Computed values

We ran HSE on hexagonal ferric selenite [P6_3/m, hexagonal] (remark: in its own antiferromagnetic order) and found that its total magnetic moment per atom is 0.00 μB per atom.
We ran r²SCAN on yellow-phase cesium lead triiodide and found that its formation enthalpy is -1.21 eV atom⁻¹. As measured, it has a formation enthalpy of -538.9 kJ/mol (solution calorimetry in DMSO).
When orthorhombic silver niobate [Pbcm, orthorhombic] is calculated with HSE06+D3, the calculated direct gap E_g^dir is 3.22 eV. Experiment gives it a band gap of 2.8 eV (polycrystal, UV-vis absorption).
When cattierite (cobalt disulfide) is calculated with r²SCAN, the bulk modulus B is 116 GPa. Experiment gives it a bulk modulus of 118.3 GPa (cattierite, single crystal, linear P-V fit to 3.6 GPa, static compression).
We ran SCAN on rhombohedral cesium germanium triiodide [R3m, rhombohedral] and found that its volume is 41.5 Å3/atom. Experiment gives it a volume of 42.79 Å³/atom (293 K, diffraction).
We ran DD-RSH-CAM on tetragonal zinc arsenide [P4_2/nmc, tetragonal] (single point on the r2SCAN geometry) (remark: without spin–orbit coupling, which may invert its bands) and found that its calculated E_g is 0.76 eV. Experimentally, Zn3As2 (tetragonal) has a band gap of 0.93 eV (300 K).
We ran PBE0 on orthorhombic europium(III) fluoride and found that its total magnetic moment per atom is 1.50 μB per atom.
When δ-AuSn is calculated with r²SCAN+rVV10, the cohesive energy (E_c) is 3.78 eV atom⁻¹.
When A15 Mo3Si [Pm-3n] is calculated with B3LYP, the volume is 14.8 Å3/atom. Experimentally, Mo3Si (Pm-3n) has a volume of 14.58 Å³/atom (diffraction).
We ran BEEF-vdW on antifluorite magnesium germanide and found that its bulk modulus B is 50 GPa. In the lab, it shows a bulk modulus of 54.6 GPa (single crystal, from measured single-crystal elastic constants).
When alpha-cadmium phosphide [P4_2/nmc, tetragonal] is calculated with HSE, the formation enthalpy is -0.13 eV atom⁻¹. Experimentally, Cd3P2 (P42/nmc) has a formation enthalpy of -27.4 kcal/mol, or -0.238 eV/atom (298 K).
When CsCl-type thallium(I) iodide is calculated with rev-vdW-DF2, the volume is 37.2 Å3/atom. In experiments on TlI (Pm-3m), the volume is 36.99 Å³/atom (diffraction).
We ran HSE on CdCl2-type NiI2 [R-3m] and found that its calculated direct gap E_g^dir is 2.55 eV. Experiment gives NiI2 (P-3m1) a band gap of 2.03 eV (film, 1 layer, 2 K, scanning tunnelling spectroscopy).
When rocksalt potassium chloride is calculated with revTPSS, the unit-cell parameter a is 6.364 Å. As measured, it has a = 6.293 Å (cubic).
We ran GGA-PBE on rutile zinc fluoride [P4_2/mnm, tetragonal] and found that its calculated direct gap E_g^dir is 3.53 eV. In the lab, it shows a band gap of 7.0 eV.
We ran LDA on ilmenite FeTiO3 [R-3] and found that its total magnetic moment per atom is 0.80 μB per atom.
When alpha-InCl [P213] is calculated with r²SCAN+D3, the volume is 28.4 Å3/atom. Experimentally, InCl (P213) has a volume of 29.56 Å³/atom (diffraction).
When B2 LaMg [Pm-3m, cubic] is calculated with revTPSS, the volume is 30.5 Å3/atom. In experiments on it, the volume is 31.05 Å³/atom (diffraction).
We ran r²SCAN+D3 on hexagonal Hg3AsS4Cl [P6_3mc, hexagonal] and found that its volume is 24.2 Å3/atom.
When Li2Pt3B [P4332] is calculated with r²SCAN+D3, the volume is 12.8 Å3/atom. As measured, Li2Pt3B (P4332) has a volume of 12.84 Å³/atom (diffraction).
When zinc-blende InAs [F-43m] is calculated with HSE, the ε_∞ is 12.3. In experiments on it, the electronic permittivity is 11.7.
When delafossite palladium cobaltate is calculated with LDA, the volume is 9.8 Å3/atom.
We ran MS2 on diaspore (aluminium oxyhydroxide) [Pnma, orthorhombic] and found that its unit-cell parameter a is 9.414 Å, its unit-cell parameter b is 2.842 Å and its unit cell dimension c is 4.427 Å. When it is measured, a = 9.425 Å (Pbnm b is Pnma a, on the paper's own axes).
We ran rVV10, under hydrostatic pressure on chalcopyrite ZnGeP2 [I-42d] and found that its bulk modulus B is 73 GPa. Experimentally, ZnGeP2 (I-42d) has a bulk modulus of 79 GPa (energy-dispersive x-ray diffraction in a diamond anvil cell).